Calculated properties

With r²SCAN+SOC, we obtain for Ti3MoC4 (R-3m) a volume per atom of 10.2 Å^3/atom.
Calculations on La4 Te3 (No. 166) with MACE-MPA-0 (machine-learned potential) yield a volume per atom of 36.3 Å^3/atom.
Calculations on Ir1 Rh8 Ru1 V2 (No. 12) with GGA-PBEsol yield a volume per atom of 13.4 Å^3/atom.
Calculations on C<sub>4</sub>H<sub>5</sub>N<sub>3</sub>O<sub>2</sub> (No. 1) (at 8 GPa) with r²SCAN+D3(BJ)-ATM yield a volume per atom of 7.3 Å^3/atom. When C4H5N3O2 (P1) at ambient pressure is measured, the volume is 9.69 Å³/atom (105 K, diffraction).
With r²SCAN+rVV10, we obtain for Hf1 Mo1 Se8 Sn2 (No. 12) (-2.25% (010) biaxial strain) a volume per atom of 24.2 Å^3/atom.
Calculations on Co2 Ga2 Yb1 (No. 139) (-2% (001) biaxial strain) with r2SCAN meta-GGA yield a volume per atom of 15.6 Å^3/atom.
With rigid-ion Morse (force field), we obtain for Ba2 O8 Sr4 Ti1 (No. 139) a volume per atom of 18.4 Å^3/atom.
With GGA-PBEsol, we obtain for Hf3InN (Pm-3m) a volume per atom of 17.2 Å^3/atom.
Calculations on Ga2 Hf1 Hg1 (No. 123) with DFT-LDA yield a volume per atom of 17.3 Å^3/atom.
With r2SCAN meta-GGA, we obtain for Cu2 Ge1 Sb2 Sr1 (No. 164) (+1% (0001) biaxial strain) a volume per atom of 22.9 Å^3/atom.
Calculations on Au1 Pd3 Sb6 Sn2 (No. 148) with GGA-PBEsol yield a volume per atom of 23.1 Å^3/atom.
Calculations on Hf1 Mn1 Sb1 (No. 129) with r2SCAN meta-GGA yield a volume per atom of 18.6 Å^3/atom.